Calculations on CoSb$_3$ skutterudite with r2SCAN0 yield a computed widest gap near the Fermi level of 1.633 eV and a computed gap between filled and empty levels of 1.633 eV. As measured, it has a band gap of 0.04 eV (skutterudite, single crystal, Shubnikov-de Haas).
With HSE06@PBE, we obtain for a neutral Si-on-C antisite (site 1 of 3) in 6H-SiC (P63mc) (48-atom cell) a computed widest gap near the Fermi level of 1.190 eV and a computed gap between filled and empty levels of 1.190 eV. Experimentally, undoped SiC (6H, P63mc) has a band gap of 3.03 eV (300 K).
With LDA+U, we obtain for tetragonal Zn$_2$TiO$_4$ a computed widest gap near the Fermi level of 2.911 eV and a computed gap between filled and empty levels of 2.911 eV. Measurements on Zn2TiO4 (cubic inverse spinel, Fd-3m) find an optical gap of 3.56 eV (direct Tauc plot, phase assigned within multiphase powder, diffuse reflectance Tauc plot).
With HSE06@PBE, we obtain for a neutral S-site vacancy ($\mathrm{V_{S}}$) (site 1 of 3) in a sheet of Sn$_2$PtS$_3$Se$_3$ (27-atom cell) a computed widest gap near the Fermi level of 0.624 eV and a computed gap between filled and empty levels of 0.624 eV.
Calculations on substitutional Si on the Sn site ($\mathrm{Si_{Sn}}$) in ilmenite MgSnO$_3$ (1 in 8) with PBEsol yield a computed widest gap near the Fermi level of 2.802 eV and a computed gap between filled and empty levels of 2.802 eV. In experiments on MgSnO3 (phase not stated), the optical gap is 3.38 eV (film, direct allowed, spray-deposited from 1:1 Mg:Sn solution, annealed at 500 C, Tauc plot).
Calculations on rhombohedral BaSr$_2$P$_2$O$_8$ (R-3m) with HSE06 yield a computed widest gap near the Fermi level of 7.061 eV and a computed gap between filled and empty levels of 7.061 eV.
With HSE06@PBE, we obtain for α-Si$_3$N$_4$ (P31c) a computed widest gap near the Fermi level of 6.089 eV and a computed gap between filled and empty levels of 6.089 eV. In experiments on Si3N4 (P31c), the optical gap is 5.6 eV (powder, diffuse reflectance edge).
With PBE0, we obtain for SnGe2SiO8 (C2/m) a computed widest gap near the Fermi level of 4.601 eV and a computed gap between filled and empty levels of 4.601 eV.
With HSE06@PBE, we obtain for cubic AlP a computed widest gap near the Fermi level of 2.303 eV and a computed gap between filled and empty levels of 2.303 eV. Experimentally, it has a band gap of 2.45 eV (300 K).
With HSEsol, we obtain for rhombohedral ReAg$_2$Cl$_6$ (R-3) (remark: doubtful) a computed widest gap near the Fermi level of 2.255 eV.
Calculations on wurtzite GaP with r2SCAN+D3(BJ) yield a computed widest gap near the Fermi level of 1.808 eV and a computed gap between filled and empty levels of 1.808 eV. Experimentally, GaP (P63mc) has a band gap of 2.19 eV (nanostructure, film, 10 K, photoluminescence excitation).
With HSE06, we obtain for C substituting for N in AlN (Fm-3m) (6.25% C) a computed widest gap near the Fermi level of 5.075 eV, a computed gap between filled and empty levels of 0.000 eV, a net spin moment of the cell of 1 μB and a largest spin moment on one atom of 0.203 μB. Experiment gives undoped AlN (hexagonal) a band gap of 6.2 eV (300 K, direct).
With HSE06@PBE, we obtain for rhombohedral LaYAl$_2$O$_6$ (R32) a computed widest gap near the Fermi level of 6.679 eV and a computed gap between filled and empty levels of 6.679 eV.
Calculations on substitutional O on the P site ($\mathrm{O_{P}}$) (next to 2 Al and 2 Ga) in monoclinic GaAlInP$_2$As (Cm) (1 in 12) with PBE+D3(BJ) (remark: doubtful) yield a computed widest gap near the Fermi level of 0.318 eV.
With r2SCAN, we obtain for substitutional In on the Ga site ($\mathrm{In_{Ga}}$) (next to 4 As) in hexagonal Ga$_3$PAs$_2$ (P6$_3$mc) (1 in 18) a computed widest gap near the Fermi level of 1.127 eV and a computed gap between filled and empty levels of 1.127 eV.
Calculations on substitutional P on the S site ($\mathrm{P_{S}}$) (site 1 of 6) in trigonal ordered Hg$_{0.5}$Zn$_{0.5}$S (P3m1) (1 in 18) with r2SCAN+rVV10 yield a computed widest gap near the Fermi level of 0.459 eV and a computed gap between filled and empty levels of 0.000 eV.
With PBEsol+D3(BJ), we obtain for substitutional Al on the Ge site ($\mathrm{Al_{Ge}}$) in 3C-GeC (1 in 16) a computed widest gap near the Fermi level of 1.527 eV and a computed gap between filled and empty levels of 0.000 eV.
With PBE, we obtain for a two-dimensional structure of Ge$_3$Si$_3$P$_4$As$_2$ a computed widest gap near the Fermi level of 1.672 eV and a computed gap between filled and empty levels of 1.672 eV.
With r2SCAN, we obtain for substitutional Bi on the Si site ($\mathrm{Bi_{Si}}$) in β-Y$_2$Si$_2$O$_7$ (C2/m) (1 in 6) a computed widest gap near the Fermi level of 3.043 eV and a computed gap between filled and empty levels of 1.015 eV.
With optB88-vdW, we obtain for substitutional Bi on the Mo site ($\mathrm{Bi_{Mo}}$) (next to 6 S) in hexagonal MoSSe (P-6m2) (1 in 8) a computed widest gap near the Fermi level of 0.329 eV and a computed gap between filled and empty levels of 0.000 eV. Measurements on MoSSe (P3m1) find an optical gap of 1.68 eV (film, 1 layer, photoluminescence).
Calculations on a neutral O-site vacancy ($\mathrm{V_{O}}$) in sinoite (Si$_2$N$_2$O) (40-atom cell) with PBEsol yield a computed widest gap near the Fermi level of 4.322 eV and a computed gap between filled and empty levels of 4.322 eV.
With PW91, we obtain for orthorhombic TaNbO$_5$ (Pmc2$_1$) a computed widest gap near the Fermi level of 2.629 eV and a computed gap between filled and empty levels of 2.629 eV.
Calculations on a neutral Zn vacancy in ZnCr2O4 (I41/amd) (28-atom cell) with PBE yield a computed widest gap near the Fermi level of 1.377 eV and a computed gap between filled and empty levels of 0.000 eV.
Calculations on a neutral As interstitial ($\mathrm{As_{i}}$) in trigonal CdAs$_2$O$_6$ (P-31m) (27-atom cell) with PBEsol+D3(BJ) yield a computed widest gap near the Fermi level of 1.327 eV and a computed gap between filled and empty levels of 0.000 eV.